Computed values

## SbGa2AlN4 (P-42m)
DFT (PBEsol) results
average volume per atom: 12.8 Å³ per atom

## Sr2HfNbO6 (P4/mmm)
DFT (PBE) results
average volume per atom: 13.8 Å³ per atom

## TaMoN (P4/nmm)
DFT (PBE) results
average volume per atom: 12.5 Å³ per atom
experiment: volume = 12.34 Å³/atom (diffraction)

## Na2BiNbO6 (R3)
SevenNet-l3i5+D3(BJ) (machine-learned potential) results
average volume per atom: 12.7 Å³ per atom

## HfZrSe4 (C2/m)
rev-vdW-DF2 results
average volume per atom: 25.5 Å³ per atom

## alpha-nickel monosulfide (P6_3/mmc), started as P63mc
r2SCAN meta-GGA results
average volume per atom: 13.2 Å³ per atom
experiment: volume = 13.71 Å³/atom (300 K, diffraction)

## Na2ZnSe2 (Ibam)
DFT (PBEsol) results
average volume per atom: 23.3 Å³ per atom

## AuNi2SbO4 (P2/m)
DFT (PBEsol) results
average volume per atom: 12.5 Å³ per atom

## thortveitite-type Mn2P2O7 (C2/m), -1% biaxial strain in the (100) plane
SevenNet-0 (machine-learned potential) results
average volume per atom: 11.8 Å³ per atom
experiment: unstrained Mn2P2O7 (C2/m): volume = 11.45 Å³/atom (diffraction)

## LiC (Immm)
DFT (PBEsol) results
average volume per atom: 11.4 Å³ per atom
experiment: volume = 11.99 Å³/atom (diffraction)

## chalcopyrite CuTlSe2
r2SCAN meta-GGA results
average volume per atom: 25.7 Å³ per atom
experiment: volume = 24.81 Å³/atom (diffraction)

## GaBNP (P-6m2), +1.2% biaxial strain in the (0001) plane
RPBE+D3 results
average volume per atom: 15.9 Å³ per atom

## fcc indium
DFT (PBEsol) results
average volume per atom: 25.5 Å³ per atom
experiment: In (I4/mmm): volume = 26.02 Å³/atom (diffraction)

## EuCo2Al9 (P6/mmm), +1.5% uniaxial strain along [1-100]
DFT (PBE) results
average volume per atom: 17.5 Å³ per atom
experiment: unstrained EuCo2Al9 (P6/mmm): volume = 17.40 Å³/atom (293 K, diffraction)

## BaLiAgGeSe4 (I-4)
r2SCAN meta-GGA results
average volume per atom: 26.3 Å³ per atom

## In2PAs (Pm)
DFT (PBEsol) results
average volume per atom: 26.8 Å³ per atom

## SnAg2Cd (Fm-3m), at 12 GPa
PET-MAD-S 1.6 (machine-learned potential) results
average volume per atom: 17.7 Å³ per atom

## PbMgSSe (P4/mmm)
r2SCAN meta-GGA results
average volume per atom: 24.4 Å³ per atom

## Mn2FeGe (Ama2), -4.5% uniaxial strain along [001]
SevenNet-0 (machine-learned potential) results
average volume per atom: 11.6 Å³ per atom

## Al3InAs4 (P-43m)
PET-MAD-S 1.6 (machine-learned potential) results
average volume per atom: 24.2 Å³ per atom

## InSbPAs (Pmm2)
DFT (PBEsol) results
average volume per atom: 22.3 Å³ per atom

## Rb2AgInCl6 double perovskite (Fm-3m)
r2SCAN meta-GGA results
average volume per atom: 28.2 Å³ per atom

## In5PAs2Sb2 (R3m), +1.5% biaxial strain in the (0001) plane
DFT (PBE) results
average volume per atom: 32.3 Å³ per atom

## La2TiRuO6 (P4/mmm)
SevenNet-0 (machine-learned potential) results
average volume per atom: 12.5 Å³ per atom

## In4PAs2Sb (Pm), -0.75% biaxial strain in the (001) plane
DFT (PBEsol) results
average volume per atom: 28.7 Å³ per atom

## anhydrite II (calcium sulphate), -4.5% biaxial strain in the (010) plane
PET-MAD-S 1.6 (machine-learned potential) results
average volume per atom: 11.9 Å³ per atom
experiment: unstrained CaSO4 (Cmcm): volume = 12.73 Å³/atom (diffraction)

## K2SeBr6 (Fm-3m), -0.5% biaxial strain in the (001) plane
DFT (PBEsol) results
average volume per atom: 30.7 Å³ per atom
experiment: unstrained K2SeBr6 (Fm-3m): volume = 30.91 Å³/atom (diffraction)

## rocksalt strontium sulphide
PET-MAD-S 1.6 (machine-learned potential) results
average volume per atom: 27.7 Å³ per atom
experiment: volume = 27.14 Å³/atom (diffraction)

## Cd4ZnTe5 (Cm)
Stillinger-Weber (force field) results
average volume per atom: 32.8 Å³ per atom

## Fe2CoNi (P-6m2)
SevenNet-0 (machine-learned potential) results
average volume per atom: 11.3 Å³ per atom

## Pb2NbZrO6 (Fm-3m)
PET-OMAD-S (machine-learned potential) results
average volume per atom: 13.7 Å³ per atom

## CuAl2-type AgIn2, +1.6% biaxial strain in the (001) plane
DFT-LDA results
average volume per atom: 21.4 Å³ per atom
experiment: unstrained AgIn2 (I4/mcm): volume = 22.17 Å³/atom (diffraction)